DFT results

Crystal	Symmetry	System	lab value	Functional	Volume [Å^3/atom]
cubic PrN	Fm-3m, #225	+1% biaxial strain in the (001) plane	unstrained PrN (Fm-3m): volume 17.07 Å³/atom (diffraction)	PBEsol	15.6
orthorhombic Re5Ni	Cmmm, #65	at 7.5 GPa	-	PBEsol	13.6
monoclinic ordered Si0.5Ge0.125Sn0.375	Cm, #8	-1% uniaxial strain along [100]	-	r2SCAN	25.4
orthorhombic Si2P2O	Cmc21, #36	+2% biaxial strain in the (001) plane	-	PBE	19.7
CuO	P42/mmc	at 6 GPa	CuO (C2/c) at ambient pressure: volume 10.13 Å³/atom (diffraction)	CHGNet 0.3.0 (machine-learned potential)	10.6
rocksalt YS	Fm-3m, #225	at 4.5 GPa	YS (Fm-3m) at ambient pressure: volume 20.65 Å³/atom (diffraction)	PET-OMAD-S (machine-learned potential)	19.5
monoclinic YScAlN3	C2/m, #12	-	-	PET-MAD-S 1.6 (machine-learned potential)	11.6
rhombohedral Ru2O3	R-3c, #167	-	-	PET-OMat-S (machine-learned potential)	10.7
GaP	P63/mmc	at 1.5 GPa	GaP (F-43m) at ambient pressure: volume 20.24 Å³/atom (diffraction)	r2SCAN+rVV10	22.9
monoclinic ordered Ge0.75Si0.25	C2/m, #12	-	-	PET-OMAD-S (machine-learned potential)	22.0
tetragonal Be12Ti	I4/mmm, #139	-	-	PBE	8.7
LaHf3Bi5	P-62m	at 4.5 GPa	-	PBE	36.7
CsCl-type TmCd	-	-	volume 24.21 Å³/atom (diffraction)	PET-OMat-S (machine-learned potential)	25.3
tetragonal CsAgO	I4/mmm, #139	started as I4/mmm	volume 26.96 Å³/atom (diffraction)	PBEsol	26.3
tetragonal LiAgClBr	P4/mmm, #123	-1.2% biaxial strain in the (100) plane	-	MACE-MPA-0 (machine-learned potential)	22.0
monoclinic Ge9C	Cm, #8	+1.5% biaxial strain in the (010) plane	-	PBEsol	20.8